First-principles data

With r²SCAN+rVV10, we obtain for Cs2ZnCrS4 in Fddd a volume of 29 A^3/atom. With r²SCAN+rVV10, we obtain for SrZn2Bi2 in I4/mmm a volume of 27 A^3/atom. With r²SCAN+U, we obtain for Zn2FeWO6 in P21/c a volume of 11 A^3/atom. With r2SCAN meta-GGA, we obtain for Ca2Mg2GeSi in P-6m2 a volume of 23 A^3/atom. With r2SCAN meta-GGA, we obtain for La2RhPd3In2 in P3m1 a volume of 22 A^3/atom. With r²SCAN+rVV10, we obtain for Rb2Se in Pnma a volume of 38 A^3/atom. Measurements on Rb2Se (Fm-3m) find a volume of 42.97 Å³/atom (diffraction). With r2SCAN meta-GGA, we obtain for LaAuZn2 in Cmcm a volume of 21 A^3/atom. With r2SCAN meta-GGA, we obtain for Ba4Mg3Zn2 in C2/m a volume of 38 A^3/atom. Calculations on Y2Te3 in R-3m with r²SCAN+rVV10 yield a volume of 35 A^3/atom. With r²SCAN+rVV10, we obtain for LaY3Bi4 in Cmmm a volume of 32 A^3/atom. Calculations on Tl2Pu2TiS6 in C2/m with r²SCAN+rVV10 yield a volume of 26 A^3/atom. Calculations on Y2NiGe4 in Amm2 with r2SCAN meta-GGA yield a volume of 19 A^3/atom. Calculations on TiPt4Zn3 in Pmma with r2SCAN meta-GGA yield a volume of 14 A^3/atom. With r²SCAN+rVV10, we obtain for C6H6O2S in P21/c a volume of 10 A^3/atom. As measured, it has a volume of 11.12 Å³/atom (293 K, diffraction). Calculations on K3Mg2PdF9 in P-3m1 with r2SCAN meta-GGA yield a volume of 14 A^3/atom. Calculations on La4NiSb in P21/m with r2SCAN meta-GGA yield a volume of 32 A^3/atom.